DFT results

trigonal In$_2$GaSb$_3$ (space group P3m1) | MACE-MPA-0 (machine-learned potential) | Hill-averaged shear modulus G$_H$ 19.48 GPa | Hill Young's modulus E$_H$ 50.80 GPa | C11 74.72 GPa | C12 29.58 GPa | C13 24.42 GPa | C33 82.21 GPa
orthorhombic Ta$_2$WMoC$_4$ (space group Amm2), -3% biaxial strain in the (010) plane | r2SCAN meta-GGA (remark: doubtful) | ΔE vs. the undeformed cell 48.99 meV/atom
Se (space group P3121), -1.6% biaxial strain in the (0001) plane | SevenNet-l3i5+D3(BJ) (machine-learned potential) | ΔE vs. the undeformed cell 1.559 meV/atom | mean biaxial stress (tension positive) -0.631 GPa
Bi2FeAlO6 (space group P4/mmm) | SCAN (remark: doubtful: it includes the strain energy of another functional's geometry) | formation energy from the elements -1.72 eV per atom
PbGeSSe (space group Pmc21), -0.5% biaxial strain in the (010) plane | HSE06@PBE | calculated bandgap 1.19 eV
rhombohedral La$_2$GaScO$_6$ (space group R$\bar{3}$), on the lattice of La2GaAlO6 | DFT-LDA | mean nearest-neighbor separation 1.989 Å | average of the 6 shortest interatomic distances from the Sc site 1.976 Å
tetragonal Sc$_2$PBr (space group P4/mmm) | PET-MAD-S 1.6 (machine-learned potential) | cell volume per atom 18.7 A^3/atom
tetragonal ZrNbN$_2$ (space group P4/mmm) | DFT-LDA | formation energy from the elements -1.79 eV per atom
monoclinic In$_2$Ga$_2$AlP$_5$ (space group Cm), -1% biaxial strain in the (010) plane | DFT (PBEsol) | calculated bandgap 1.31 eV
rhombohedral InGaO$_3$ (space group R3c), +1.6% biaxial strain in the (11-20) plane | HSE06@PBE | calculated E$_g$^dir 3.167 eV [experimental value: unstrained InGaO3 (β-Ga2O3 type, C2/m): band gap = 3.3 eV (approximate)]
tetragonal Fe$_2$RhCoAl$_4$ (space group P4/mmm) | DFT-LDA | spin polarization near E$_F$ -56.14 % | maximum site-projected spin moment 0.527 μ_B
rhombohedral ordered CdSe$_{0.5}$Te$_{0.5}$ (space group R3m) | r2SCAN meta-GGA | formation energy from the elements -0.65 eV per atom
tetragonal LiLaW$_2$S$_8$ (space group I$\bar{4}$) | RPBE | electron effective mass m* 1.00 mₑ
scheelite-type yttrium chromate(V), +2% biaxial strain in the (001) plane | PW91 | net spin moment 0.17 Bohr magnetons per atom
trigonal NbMo$_2$ (space group P$\bar{3}$m1) | DFT (PBEsol) (remark: doubtful) | ⟨v$_F$⟩ 7.576 10⁵ m/s
rhombohedral HfWCN (space group R3m) | MACE-MPA-0 (machine-learned potential) | lowest zone-centre optic mode frequency (negative when imaginary) 53.50 cm⁻¹
ordered Cd$_{0.5}$Zn$_{0.5}$F$_2$, isolated sheet | PBEsol+D3(BJ) | electron effective mass m* 0.57 mₑ
GaS (gallium(II) sulfide), isolated sheet | HSE06@PBE | valence band maximum below the vacuum level 6.84 eV
hexagonal NiAg (space group P6$_3$/mmc) | EAM (force field) | compression modulus 121 GPa
monoclinic NiPS$_3$ (nickel phosphorus trisulfide) (space group C2/m) | r2SCAN+rVV10 (remark: doubtful) | electron effective mass m* 1.76 mₑ
trigonal In$_2$AlPSb$_2$ (space group P3m1), on the lattice of In2AlAsSb2 | DFT (PBEsol) | mean nearest-neighbor separation 2.616 Å | average of the 4 shortest interatomic distances from the P site 2.597 Å
tetragonal PrFe$_2$GaBi (space group I4mm) | SevenNet-l3i5 (machine-learned potential) (remark: doubtful: it relaxed to a cell whose proportions differ from the given one's by over 8%) | formation energy from the elements -0.14 eV per atom
δ-molybdenum mononitride (space group P6$_3$mc), -2.4% biaxial strain in the (0001) plane | SevenNet-l3i5 (machine-learned potential) | cell volume per atom 9.9 A^3/atom [experimental value: unstrained MoN (P63mc): volume = 10.01 Å³/atom (diffraction)]
Sn4SSeTe2 (space group Pm) | rev-vdW-DF2 | average of the 3 shortest interatomic distances from the Sn site 2.877 Å
RbCa4AsO3 (space group P-6m2), +1.6% uniaxial strain along [0001] | DFT (PBE) | lowest zone-centre optic mode frequency (negative when imaginary) -33.15 cm⁻¹ | relative permittivity ε$_r$ (electronic contribution, averaged over directions) 4.372 | static refractive index n(0) averaged over directions 2.091
cubic ScRuZn$_2$ (space group Fm$\bar{3}$m) | r2SCAN+SOC | cell volume per atom 15.1 A^3/atom
Pt3IrAl4 (space group R3) | DFT (PBEsol) | cell volume per atom 14.3 A^3/atom
Zn2KBO3Cl2 (space group R32), (0001) in-plane biaxial strain of -0.8% | DFT (PBEsol) | lattice parameter a 4.915 Å | length of lattice vector c 26.10 Å | theoretical density 2.733 g cm⁻³ | mean nearest-neighbor separation 1.888 Å | shortest center-to-vertex distance in the O coordination polyhedron 1.374 Å | maximum distance from O to its first-shell neighbors 1.374 Å [experimental value: unstrained Zn2KBO3Cl2 (R32): a = 4.962, c = 26.386 Å (293 K, X-ray diffraction)]
cubic TlF (thallium fluoride) (space group F$\bar{4}$3m) | CHGNet 0.3.0 (machine-learned potential) | cell volume per atom 30.0 A^3/atom [experimental value: TlF (Pma2): volume = 21.63 Å³/atom (diffraction)]
monoclinic Pt$_2$Ru$_2$GeSi$_3$ (space group Pm), +3% biaxial strain in the (001) plane, other dimensions held | PET-OMAD-S (machine-learned potential) | ΔE vs. the undeformed cell 33.06 meV/atom | mean biaxial stress (tension positive) 11.45 GPa
hexagonal ZrReS$_2$Te$_2$ (space group P$\bar{6}$m2) | DFT (PBEsol) (remark: doubtful: it includes the strain energy of another functional's geometry) | formation energy from the elements -0.42 eV per atom
tetragonal K$_2$CdHgCl$_6$ (space group P4/mmm) | SevenNet-l3i5 (machine-learned potential) | cell volume per atom 29.9 A^3/atom